Simulation summary

Crystal & Space group & Method & Remark & Result & experiment \\
\hline
β-SrSi$_{2}$ & I4$_{1}$/amd, tetragonal & PBE & - & formation energy -0.37 eV/atom & formation enthalpy -120.9 kJ/mol, or -0.4177 eV/atom (298 K, Knudsen effusion mass spectrometry and weight loss) \\
PrAcI$_{6}$ & P$\bar{6}$, hexagonal & r2SCAN+rVV10 & 4f levels left out & theoretical band gap 2.94 eV & - \\
O3-NaScO$_{2}$ & R$\bar{3}$m, rhombohedral & PBE & - & formation energy -2.84 eV/atom & - \\
K$_{5}$Mo$_{3}$Re$_{8}$O$_{31}$ & Amm2, orthorhombic & r2SCAN & - & volume 12.3 Å³/atom & - \\
CdSnO3 & Pnma & r2SCAN & - & bulk modulus 186 GPa & CdSnO3 (phase not stated): bulk modulus 185 GPa \\
half-Heusler TaCoSn & F-43m & r2SCAN+rVV10 & - & formation energy -0.27 eV/atom & - \\
CsAu$_{2}$Te & R$\bar{3}$m, rhombohedral & r2SCAN+rVV10 & - & density 7.54 g/cm³; cohesive energy 3.04 eV/atom & - \\
Cs2AgInCl6 double perovskite & Fm-3m & r2SCAN & - & volume 29.1 Å³/atom & volume 28.68 Å³/atom (213 K, diffraction) \\
TiVBe$_{3}$ & P4/mmm, tetragonal & r2SCAN & - & theoretical band gap 0.00 eV & - \\
Tl2LuYO4 & P3m1 & DD-r2SCANH with spin-orbit coupling & - & theoretical band gap 2.97 eV & - \\
Rb$_{2}$TlPdCl$_{5}$ & Pmma, orthorhombic & r2SCAN & - & largest atomic moment 0.81 μB; magnetisation 0.00 T; lead of parallel spins over the best other order -95 meV per magnetic atom & - \\
LiAgB$_{2}$O$_{4}$ & P1, triclinic & r2SCAN+rVV10, from the elastic constants & - & longitudinal sound speed of a polycrystal 5.02 km/s; shear sound speed of a polycrystal 2.64 km/s; Debye temperature from the elastic constants 336 K & - \\